Calculated properties

WC run on intermetallic MgCuAg in Imma finished: atomic volume = 16.4 Å³/atom
GGA-PBEsol run on AgInSn in Amm2 finished: calculated bandgap = 0.00 eV
HSE06@PBE run on AlBAs₂ in R3m finished: calculated bandgap = 1.19 eV
GGA-PBEsol run on CoNiGeSi in Pmc2₁ (remark: doubtful: it includes the strain energy of another functional's geometry) finished: E_f = -0.47 eV atom⁻¹
MACE-MPA-0+D3(BJ) (machine-learned potential) run on mercury zinc telluride (Hg₂ZnTe₃) in C2, In incorporated on the Hg sublattice, 1 in 8 finished: ΔE_sub = -0.43 eV
GGA-PBE run on cobalt nickel silicide (CoNi₃Si₄) in P2₁/m finished: shortest interatomic contact = 2.260 angstrom
GGA-PBEsol run on intermetallic BaZn₂Sn₂, film, in (100) orientation,, about 7 Å thick, with Cs for the outermost Ba finished: D(E) averaged from about 0.2 eV below to about 0.2 eV above EF = 0.478 states/eV per atom
optB86b-vdW run on romarchite (SnO), 2D form, 3 layers finished: calculated bandgap = 0.53 eV; vs experimental value: SnO (P4/nmm): optical gap 4.2 eV (nanostructure, 1 layer, electron energy-loss onset)
GGA-PBE run on In₃AsSb₂ in P3m1, neutral Sb-site vacancy (site 1 of 2), 24-atom cell (remark: doubtful) finished: D(E) averaged from about 0.4 eV below to about 0.4 eV above EF = 0.171 states/eV per atom
PBE+D3 run on silver copper iodide (AgCuI₂) in P2₁/m, 2D form, 1 layer (remark: doubtful: it includes the strain energy of another functional's geometry) finished: E_f = -0.22 eV atom⁻¹
r²SCAN run on Ti₃CN₂ in P3̄m1, (101̄0)-oriented surface, 7.9 Å film finished: specific surface energy = 3.20 J m⁻²
GGA-PBEsol run on titanium nitride (TiN), (110)-oriented surface, 7.4 Å film finished: D(E) averaged from about 0.2 eV below to about 0.2 eV above EF = 0.499 states/eV per atom
PET-OMAD-S (machine-learned potential) run on Ga₃AsBi₂ in Cm, neutral antisite Bi on the Ga sublattice (next to 2 As and 2 Bi), 30-atom cell, from the pure elements finished: ΔEf = 0.88 eV
GGA-PBEsol run on Zr2CN in R-3m, (11-20) surface, 6.5 Å film finished: specific surface energy = 3.23 J m⁻²
r²SCAN run on scandium cobalt carbide (Sc₃CoC₄) in Immm finished: a-axis length = 3.440 angstrom, length of lattice vector b = 4.322 angstrom, c-axis lattice parameter = 11.95 angstrom, mass per unit volume = 4.522 g/cm³, average distance from each atom to its closest neighbor = 1.871 angstrom, shortest interatomic contact = 1.450 angstrom; vs experimental value: a = 3.395, b = 4.375, c = 11.997 Å (high-temperature orthorhombic, single crystal, 300 K, single-crystal X-ray diffraction, on the paper's own axes)
DFT-LDA run on intermetallic Co₃Pd in Imm2, (100)-oriented surface, 3.9 Å film (remark: doubtful: it includes the strain energy of another functional's geometry) finished: specific surface energy = 3.06 J m⁻²
PBE+D4 run on sphalerite-type CdSe, (110)-oriented surface, 12.9 Å film finished: ionisation energy = 5.66 eV; vs experimental value: CdSe (phase not stated): ionisation energy 6.62 eV (single crystal, (110) face, 1x1 surface)
r²SCAN run on W₃MoSe₄Te₄ in Pm, neutral Te-site vacancy (site 1 of 4), 24-atom cell, from the pure elements (remark: doubtful: it includes the strain energy of another functional's geometry) finished: ΔEf = 2.64 eV
GGA-PBE run on TaNb3Mo2 in P-3m1, (11-20) surface, 6.8 Å film finished: D(E) averaged from about 0.2 eV below to about 0.2 eV above EF = 1.012 states/eV per atom
GGA-PBEsol run on HfSiS in P4/nmm, Zr incorporated on the Hf sublattice, under -1% of biaxial strain in the (001) plane, 1 in 8 finished: a-axis length = 3.468 angstrom, c-axis lattice parameter = 8.015 angstrom, average of the 9 shortest interatomic distances from the doping site = 2.708 angstrom, lattice volume change on a per-atom basis = 0.174 %
rev-vdW-DF2 run on W₂S₃Se in Pm, 2D form, 1 layer (remark: doubtful) finished: conduction band minimum below the vacuum level = 3.47 eV
WC run on TaNb2P3 in Cc finished: calculated bandgap = 0.00 eV
rev-vdW-DF2 run on GeSb₂S₄ in R3m, Sn incorporated on the Sb sublattice (site 1 of 2), 1 in 8 finished: a-axis length = 3.847 angstrom, c-axis lattice parameter = 37.77 angstrom, average of the 6 shortest interatomic distances from the doping site = 2.839 angstrom, lattice volume change on a per-atom basis = -0.624 %
revPBE+D3 run on ZnCdIn4O8 in F-43m (remark: doubtful: it includes the strain energy of another functional's geometry) finished: E_f = -1.50 eV atom⁻¹
RPBE run on tungsten ruthenium oxide (WRuO₄) in Cmmm, (100)-oriented surface, 10.1 Å film (remark: doubtful: it includes the strain energy of another functional's geometry) finished: specific surface energy = 1.27 J m⁻²
GFN1-xTB (tight binding) run on Al₃Ga₃As₄P₂ in Cm finished: polycrystalline shear modulus in the Voigt-Reuss-Hill approximation = 31.80 GPa, VRH Young's modulus = 81.93 GPa, largest normal-mode wavenumber at the simulation cell's Brillouin-zone center = 389.5 1/cm, mixing energy relative to AlGaAs₂ and AlGaP₂ in the Cm structure = -18.54 meV per atom
GGA-PBEsol run on Hg2Zn3S4Se in Imm2 finished: bulk modulus = 70 GPa
AM05 run on magnesium cadmium selenide (Mg₄CdSe₅) in R3m, (112̄0)-oriented surface, 8.5 Å film (remark: doubtful: it includes the strain energy of another functional's geometry) finished: specific surface energy = 0.45 J m⁻²
revTPSS run on rhombohedral BiI₃, 2D form, 2 layers (remark: doubtful: the result may have an error that comes from the set-up or the analysis) finished: electron effective mass = 0.43 mₑ
r²SCANh run on yttrium scandium indium nitride (YScInN₃) in P3m1 finished: calculated maximum gap around the Fermi energy = 2.254 eV, calculated E_LUMO − E_HOMO = 2.254 eV
GGA-PBEsol run on ZnGePAs in R3m, neutral F interstitial, 28-atom cell finished: maximum host-atom displacement Δr_max = 0.205 angstrom
DFT-LDA run on molybdenum rhenium sulfide (MoReS₄) in C2/m (remark: doubtful: it includes the strain energy of another functional's geometry) finished: E_f = -0.89 eV atom⁻¹